Ir₃Rh₂V₃ (Immm, orthorhombic) by r²SCAN → shortest V–Rh distance 2.59 Å, shortest V–Ir distance 2.65 Å
K₃Hg₃S₂O₆Br₅ (Pnma, orthorhombic) by r²SCAN → ΔEf -1.31 eV per atom
RuYSi₂ (P2₁/m, monoclinic) by r²SCAN → partial DOS of Y 4d states at EF per eV and Y atom 0.56, partial DOS of Ru 4d states at EF per eV and Ru atom 0.39, partial DOS of Si 3p states at EF per eV and Si atom 0.19
Fe₅V₃ (Cmmm, orthorhombic) by r²SCAN → C_abs/V of a small sphere in water (400–700 nm) 9.8 μm²/μm³, C_abs/V of a small sphere in water (700–1350 nm) 5.1 μm²/μm³
W₃Nb₅ (P4/mmm, tetragonal) by r²SCAN → ε2^inter(0.5 eV) 81, ε2^inter(0.75 eV) 48, ε2^inter(1 eV) 23, ε2^inter(1.25 eV) 24, ε2^inter(1.5 eV) 23, ε2^inter(2 eV) 24
AgAl (P-6m2) by r²SCAN → Ag 4d orbital occupancy per atom 9.8, band center ε_4d − EF of occupied Ag states -5.98 eV, Al 3p orbital occupancy per atom 2.4, band center ε_3p − EF of occupied Al states -4.31 eV
InBeKCl₄ (P2₁/m, monoclinic) by r2SCAN+rVV10 → absolute value of eQV_zz/h at the beryllium nucleus 0.052 MHz, highest nuclear quadrupole resonance frequency of beryllium 0.026 MHz, Vzz at the In nucleus 1.21 ×10²¹ V/m², asymmetry parameter η of the In EFG tensor 0.38, absolute value of eQV_zz/h at the indium nucleus 22.5 MHz, highest nuclear quadrupole resonance frequency of indium 3.71 MHz
CeNdN2 (R-3m) by r²SCAN → ΔEf -1.66 eV per atom
Rb2ZrBr2Cl4 (I4/mmm) by HSE06 → calculated Eg^dir 4.25 eV, calculated electronic band gap Eg with SOC included 4.12 eV, calculated smallest direct gap including spin–orbit coupling (SOC) 4.12 eV [experiment: Rb2ZrBr2Cl4 (alloy, Fm-3m): optical gap = 3.78 eV (optical band gap)]
Al₃Pt₁₂Fe (P4/mmm, tetragonal) by r²SCAN → K0 249 GPa
AgFr₂F₈ (I4/mmm, tetragonal) by r²SCAN → hull distance 0.0 meV per atom, mass density 5.51 g/cm3, spin-orbit-corrected formation energy per atom -1.649 eV per atom
NpPbBr₆ (R3̄, rhombohedral) by r2SCAN+rVV10 → Np local moment 2.98 μ_B, Br local moment -0.03 μ_B